{"formula": "zircon-type lutetium phosphate", "sg": "I41/amd", "xc": "HSE06", "calculated lowest direct bandgap [eV]": 7.991, "measured": "band gap = 8.27 eV (approximate value)"}
{"formula": "ZnO", "sg": "F-43m", "case": "-1.2% uniaxial strain along [110]", "xc": "HSE06@PBE", "calculated lowest direct bandgap [eV]": 2.441, "measured": "unstrained ZnO (zinc blende, F-43m): band gap = 3.27 eV"}
{"formula": "AlN", "sg": "F-43m", "xc": "WC", "calculated lowest direct bandgap [eV]": 4.080, "measured": "AlN (F-43m): smallest direct gap = 5.93 eV (film, spectroscopic ellipsometry)"}
{"formula": "GePbC2", "sg": "P-4m2", "xc": "HSE06@PBE", "calculated lowest direct bandgap [eV]": 1.170}
{"formula": "antifluorite lithium selenide", "case": "uniaxial strain ε = -1% along [111]", "xc": "PBEsol", "calculated lowest direct bandgap [eV]": 3.335}
{"formula": "ZnSiN2", "sg": "R3m", "case": "+1.5% biaxial strain in the (0001) plane", "xc": "HSE06@PBE", "calculated lowest direct bandgap [eV]": 2.029}
{"formula": "BN", "sg": "F-43m", "xc": "PBE+D3", "calculated lowest direct bandgap [eV]": 8.832, "measured": "BN (hexagonal (layered), P63/mmc): smallest direct gap = 6.42 eV (film, 300 K, photocurrent excitation spectroscopy)"}
{"formula": "AlBAs2", "sg": "R3m", "xc": "HSE03", "calculated lowest direct bandgap [eV]": 1.140}
{"formula": "antifluorite lithium oxide", "case": "(111)-plane biaxial strain: +2.4%", "xc": "GW (G₀W₀@PBEsol)", "calculated lowest direct bandgap [eV]": 7.475}
{"formula": "silicon carbide (SiC)", "sg": "P3m1", "case": "(0001)-plane biaxial strain: +1.5%", "xc": "r2SCAN+D4", "calculated lowest direct bandgap [eV]": 2.832, "measured": "unstrained SiC (cubic, F-43m): smallest direct gap = 6.0 eV (300 K)"}
{"formula": "wurtzite InN", "sg": "P63mc", "case": "-1.2% biaxial strain in the (0001) plane", "xc": "PBE0", "calculated lowest direct bandgap [eV]": 1.423, "measured": "unstrained InN (wurtzite, P63mc): band gap = 0.7 eV (298 K, approximate)"}
{"formula": "AlBN2", "sg": "P3m1", "case": "-2.25% uniaxial strain along [1-100], other dimensions held", "xc": "HSE06@PBE", "calculated lowest direct bandgap [eV]": 6.651}
{"formula": "InSc2N3", "sg": "I-4m2", "case": "fixed InGa2N3 cell", "xc": "AM05", "calculated lowest direct bandgap [eV]": 2.306}
{"formula": "ordered Ga0.5Al1.5NAs", "sg": "P-4m2", "xc": "PBE0@PBE", "calculated lowest direct bandgap [eV]": 2.140}
{"formula": "layered LiRhO2", "xc": "LDA", "calculated lowest direct bandgap [eV]": 1.367}
{"formula": "InBNP", "sg": "R3m", "xc": "LDA", "remark": "doubtful: the gap is so narrow that the bands may be crossed or inverted", "calculated lowest direct bandgap [eV]": 0.045}
{"formula": "ZnGeO3", "sg": "R-3c", "xc": "HSE06@PBE", "calculated lowest direct bandgap [eV]": 3.359}
{"formula": "fluorite-type SrCl2", "sg": "Fm-3m", "case": "at 1.5 GPa", "xc": "LDA", "calculated lowest direct bandgap [eV]": 5.070, "measured": "SrCl2 (Fm-3m) at ambient pressure: band gap = 7.5 eV (Cl K and L2)"}
{"formula": "beryllium fluoride (BeF2)", "sg": "Fm-3m", "xc": "GW (G₀W₀@PBEsol)", "calculated lowest direct bandgap [eV]": 11.01}
{"formula": "CaZn2Sb2", "sg": "P-3m1", "case": "(0001)-plane biaxial strain: -1%", "xc": "r2SCAN+SOC", "remark": "doubtful: the gap is so narrow that the bands may be crossed or inverted", "calculated lowest direct bandgap [eV]": 0.075, "measured": "unstrained CaZn2Sb2 (P-3m1): band gap = 0.26 eV (polycrystal, thermal gap from the Seebeck maximum)"}
{"formula": "Al2GaN3", "sg": "P-3m1", "xc": "PBEsol+SOC", "calculated lowest direct bandgap [eV]": 3.972, "measured": "Al2GaN3 (alloy, P63mc): band gap = 4.87 eV (film, optical transmittance and reflectance)"}
{"formula": "zinc-blende beryllium selenide", "sg": "F-43m", "case": "uniaxial strain ε = -2.4% along [110]", "xc": "WC", "calculated lowest direct bandgap [eV]": 4.126, "measured": "unstrained BeSe (zincblende, F-43m): smallest direct gap = 5.5 eV (direct gap at zone centre)"}
{"formula": "zinc-blende cadmium telluride", "case": "(001)-plane biaxial strain: +2.4%", "xc": "HSE06@PBE", "calculated lowest direct bandgap [eV]": 1.270, "measured": "unstrained CdTe (cubic, F-43m): band gap = 1.45 eV"}
{"formula": "SrGaSiH", "sg": "P3m1", "case": "(0001)-plane biaxial strain: +2%", "xc": "r2SCAN+D3(BJ)", "calculated lowest direct bandgap [eV]": 1.173}
{"formula": "ScAlAs2", "sg": "P3m1", "xc": "GW (G₀W₀@PBE)", "calculated lowest direct bandgap [eV]": 2.463}
{"formula": "cadmium chloride (CdCl2)", "sg": "R-3m", "xc": "vdW-DF-cx", "calculated lowest direct bandgap [eV]": 3.642, "measured": "band gap = 6.4 eV (single crystal, near-normal-incidence reflectance)"}
{"formula": "ordered Mg0.5Zn0.5Te", "sg": "P3m1", "xc": "HSE06@PBE", "calculated lowest direct bandgap [eV]": 2.143}
{"formula": "cesium auride (CsAu)", "sg": "Pm-3m", "case": "under 1.5 GPa pressure", "xc": "PBEsol", "calculated lowest direct bandgap [eV]": 1.046}
{"formula": "Ga2InN3", "sg": "P3m1", "xc": "PBE+SOC", "calculated lowest direct bandgap [eV]": 0.328}
{"formula": "potassium tetrabromopalladate(II) (K2PdBr4)", "sg": "P4/mmm", "case": "uniaxial strain ε = +3% along [001]", "xc": "PBEsol0", "calculated lowest direct bandgap [eV]": 3.243, "measured": "unstrained K2PdBr4 (P4/mmm): optical gap = 1.82 eV (single crystal, 8 K, optical absorption)"}
{"formula": "wurtzite CdO", "sg": "P63mc", "xc": "HSE06", "calculated lowest direct bandgap [eV]": 1.119, "measured": "CdO (Fm-3m): smallest direct gap = 2.2 eV"}
{"formula": "ordered Mg0.5Zn0.5S0.5Se0.5", "sg": "Pmm2", "xc": "HSE06@PBE", "calculated lowest direct bandgap [eV]": 3.099}